Simulation summary

When Mo1 N6 W5 (P-6m2, hexagonal) is calculated with PET-OMat-S (machine-learned potential), the lowest optical phonon at the zone centre (negative if imaginary) is 40.91 cm⁻¹.

When tetragonal WO3 (P4/ncc) is calculated with PET-OMat-S (machine-learned potential) (remark: doubtful), the volume is 14.3 Å³ per atom. As measured, it has a volume of 13.74 Å³/atom (diffraction).

When FeSi-type OsSi (P2_13, cubic) (-2% biaxial strain in the (111) plane) is calculated with DFT (PBE), the volume is 13.3 Å³ per atom. When unstrained OsSi (P213) is measured, the volume is 13.22 Å³/atom (diffraction).

When Ag1 Al1 As2 Pb1 (Pmmm, orthorhombic) is calculated with DFT-LDA, the volume is 26.1 Å³ per atom.

We ran DFT-LDA on Co1 F4 In1 (P-43m, cubic) (on the lattice of InTiF4) and found that its density of states within about 0.2 eV of the Fermi level is 1.008 states/eV per atom, its spin polarisation near the Fermi level is -84.04 % and its largest spin moment on one atom is 3.005 μB.

We ran HSE06@PBE on vacancy-ordered double perovskite Cs2TeCl6 (+2% biaxial strain in the (001) plane) and found that its calculated band gap is 3.45 eV. In experiments on unstrained Cs2TeCl6 (Fm-3m), the optical gap is 2.51 eV (powder, optical absorption edge).

When Cu1 Mn1 N2 Rb1 (P-4m2, tetragonal) is calculated with DFT (PBEsol), the density of states within about 0.2 eV of the Fermi level is 0.419 states/eV per atom, the spin polarisation near the Fermi level is 79.88 % and the largest spin moment on one atom is 2.782 μB.

When Mo1 O9 Re1 W1 (P2/m, monoclinic) is calculated with PET-OMat-S (machine-learned potential), the bulk modulus is 165 GPa.

When Ca1 O2 Os1 Se1 (P4/mmm, tetragonal) is calculated with SevenNet-0 (machine-learned potential), the formation energy is -1.23 eV per atom.

When ordered AlAs0.5Sb0.5 (Pmm2, orthorhombic) (on the lattice of Ga2AsSb) is calculated with DFT (PBEsol), the calculated band gap is 0.88 eV.

We ran DFT (PBEsol) on glaserite-type K3NaCr2O8 (+3% uniaxial strain along [0001]) (remark: doubtful) and found that its hole mass (harmonic mean over directions) is 3.902 m_e.

We ran PBE0 on Hf2 K1 O6 Y1 (P4/mmm, tetragonal) (on the lattice of KLaHf2O6) and found that its calculated band gap is 5.37 eV.